Calculations on TiSi2O6 in C2 with hybrid DFT (HSE06) yield a calculated band gap E_g of 6.09 eV.
With DFT (PBE), we obtain for a film with its surfaces parallel to the (11-20) planes of indium nitride (InN) (ca. 7 Å thick, outermost indium exchanged for gallium) a calculated band gap E_g of 0.80 eV.
With MACE-MPA-0 (machine-learned potential), we obtain for Sn3SiGe8 in P31m an average volume per atom of 26.0 Å³/atom.
In experiments on bulk PbBr2 (Pnma), the band gap is 4.1 eV (8 K, two-photon excitation spectroscopy). With HSE06@PBE, we obtain for a 2D form of lead(II) bromide (PbBr2) in Cmce (2 layers thick) a calculated lowest direct band-gap energy E_dir of 3.631 eV.
Calculations on a neutral N vacancy (site 5 of 5) in YSc3AlN5 in R3m (30-atom cell, from the pure elements) with DFT (r2SCAN) (remark: doubtful) yield an E_f of 3.96 eV.
With DFT (PBEsol), we obtain for a (0 0 1) slab of MgPb in Pmma (16.0 Å thin film) a DOS within ~0.2 eV of E_F of 0.477 states/eV per atom.
Calculations on TaGa2Al in I-4m2 with DFT (PBEsol) (remark: without LO-TO splitting) yield a highest phonon wavenumber at q = 0 (without LO–TO splitting) of 300 cm^-1.
Calculations on Ni2AlAs in Pmn21 with DFT (PBE) yield an average volume per atom of 13.6 Å³/atom.
Experimentally, SrSnO3 (Pnma) has a volume of 13.13 Å³/atom (diffraction). Calculations on orthorhombic SrSnO3 in Pnma with rigid-ion Morse (force field) yield an average volume per atom of 13.4 Å³/atom.
Calculations on the W_Ta defect in alpha-tantalum hemicarbide in P-3m1 (sublattice concentration 1/18) with DFT (PBE) yield a DOS within ~0.4 eV of E_F of 0.285 states/eV per atom.
Calculations on the neutral Vac_Ge defect in β-germanium nitride in P63/m (calculated in a cell of 28 atoms) with hybrid DFT (HSE06) (remark: doubtful: the step to a band edge, which was taken from another method's bands, may not hold here) yield a calculated largest gap near E_F of 1.145 eV and a calculated E_gap (HOMO-LUMO) of 0.000 eV.
With DFT (PBE), we obtain for LiSbSn2O6 in R3 a unit-cell parameter a of 5.631 Å, a c-axis lattice parameter of 14.17 Å, a calculated density of 5.915 g cm⁻³, a nearest-neighbor distance averaged over all atoms of 2.094 Å and an avg. distance from Sn to its 6 NNs of 2.110 Å.
Calculations on BaCaTiRuO6 in Pmmm with MACE-MPA-0 (machine-learned potential) yield an enthalpy of formation of -2.54 eV/atom.
With PET-MAD-S 1.6 (machine-learned potential), we obtain for InGaPAs in R3m an average volume per atom of 24.3 Å³/atom.
Measurements on GaSe (P-6m2) find a volume of 24.14 Å³/atom (diffraction). Calculations on GaSe in P-6m2 with DFT (LDA) yield an average volume per atom of 23.5 Å³/atom.
Calculations on a (11-20) slab of Ta2BP in R-3m (10.0 Å thin film) with DFT (PBEsol) yield a nearest-neighbor distance averaged over all atoms of 2.279 Å, a slab thickness between the outermost nuclei of 8.947 Å and a smallest interatomic separation of 2.155 Å.
Calculations on a (1 1 0) slab of YScInN3 in I4mm (9.4 Å thin film) with hybrid DFT (HSE06) yield an ionization potential (IP) of 4.24 eV.
With r2SCAN0, we obtain for Sn3Ge2SiN8 in Pm a calculated largest gap near E_F of 3.421 eV and a calculated E_gap (HOMO-LUMO) of 3.421 eV.
Calculations on NbMnB2 in Amm2 with PET-OMat-S (machine-learned potential) yield an enthalpy of formation of -0.54 eV/atom.
With DFT (r2SCAN), we obtain for a (11-20) slab of In2CO in R3m (5.5 Å thin film) an EA of 4.77 eV.
Calculations on the neutral Vac_C defect in Ta3CN2 in R32 (calculated in a cell of 24 atoms) with DFT (PBEsol) yield a DOS within ~0.4 eV of E_F of 0.343 states/eV per atom.
Calculations on a sheet of W2MoS6 in Cm (1 layer) with GLLB-SC yield a calculated band gap E_g of 2.47 eV.
Calculations on a (11-20) slab of zinc metagermanate ilmenite (5.0 Å thin film) with HSE06@PBE yield a calculated band gap E_g of 3.76 eV.
With PET-OMat-S (machine-learned potential), we obtain for rhombohedral cesium germanium tribromide in R3m an average volume per atom of 38.6 Å³/atom.